r2SCAN meta-GGA gives CoCrS3 in No. 11 a vibrational free energy (50 K) of 48 meV/atom, a vibrational free energy (100 K) of 47 meV/atom, a vibrational free energy (200 K) of 37 meV/atom, a vibrational free energy (298 K) of 18 meV/atom, a vibrational free energy (600 K) of -81 meV/atom and a vibrational free energy (1000 K) of -271 meV/atom.
r2SCAN meta-GGA predicts that Ag2Sc2ZrS6 in No. 162 (at 300 kelvin) has a median speed (heat carriers along the worst direction) of 2.2 km/s and a median lifetime (heat carriers along the worst direction) of 1.1 ps.
r2SCAN + SOC predicts that n-type carriers in Ag2Ga2Te3Se in No. 5 (remark: The undoped crystal's own electrons and holes change the coefficient by 10 μV/K or more up to 10¹⁸ per cm³ at 900 K, and the second set's often at heavier doping and lower temperature too. Those values hang on the gap, and on giving electrons and holes the same relaxation time. r2SCAN usually makes a gap too narrow. HSE06 gives these bands a gap of 1.11 eV) has a Seebeck coefficient at 600 K (doping 1e+18 per cm³) of -280 μV/K, a Seebeck coefficient at 600 K (doping 1e+19 per cm³) of -119 μV/K and a Seebeck coefficient at 600 K (doping 1e+20 per cm³) of -60 μV/K.
r2SCAN meta-GGA predicts that MgHgS2 in Pmc21 has a refractive indices for light polarised (along a) of 2.369, a refractive indices for light polarised (along b) of 2.307 and a refractive indices for light polarised (along c) of 2.348.
r2SCAN meta-GGA predicts that GaVO4 in No. 12 has a rms displacement along one axis at 0 K (Ga) of 0.037 Å, a rms displacement along one axis at 0 K (V) of 0.037 Å and a rms displacement along one axis at 0 K (O) of 0.058 Å.
r2SCAN+rVV10 predicts that Ba2HI2F in P-4m2 has a rms displacement along one axis at 298 K (Ba) of 0.109 Å, a rms displacement along one axis at 298 K (H) of 0.170 Å, a rms displacement along one axis at 298 K (I) of 0.122 Å and a rms displacement along one axis at 298 K (F) of 0.123 Å.
r2SCAN meta-GGA predicts that Heusler ScNi2Al has a plasma energy of 5.4 eV, a root mean square Fermi speed of 0.53 ×10⁶ m/s, a coupling weighted logarithmic mean phonon energy of 15 meV, a coupling weighted root mean square phonon energy of 19 meV, a lambda times mean square phonon energy of 110 meV² and a phonon energy below which half of lambda lies of 16 meV.
r2SCAN meta-GGA gives pyrochlore Lu2Ru2O7 (at 300 kelvin) a frequency below which heat is carried (50%) of 50 cm-1 and a frequency below which heat is carried (90%) of 206 cm-1.
r2SCAN+rVV10 predicts that 3R-WS2 (at 600 kelvin) has a median speed (heat carriers along the best direction) of 2.5 km/s and a median lifetime (heat carriers along the best direction) of 31 ps.
Experiment gives NaNO3 (R-3c) a highest zone-centre phonon of 1384 cm⁻¹ (powder, film, micro-Raman). r2SCAN meta-GGA predicts that nitratine (NaNO3) in No. 167 (remark: without LO-TO splitting) has a highest zone-center phonon frequency of 1409 cm⁻¹.
r2SCAN+U and PBEsol+U gives Sr3TiMo2O9 in No. 5 a largest longitudinal e of 0.73 C/m², a largest longitudinal d of 2.6 pC/N, a largest shear d of 4.5 pC/N, a size of hydrostatic d of 2.0 pC/N, a largest longitudinal g of 8.5 mV m/N and a largest thickness coupling k2 of 0.5 %.
r2SCAN+rVV10 predicts that Y4OsBr4 in No. 15 (at 600 kelvin) has a lattice thermal conductivity within one 100 nm grain (a) of 0.57 W/(m K), a lattice thermal conductivity within one 100 nm grain (b) of 0.57 W/(m K) and a lattice thermal conductivity within one 100 nm grain (c) of 1.2 W/(m K).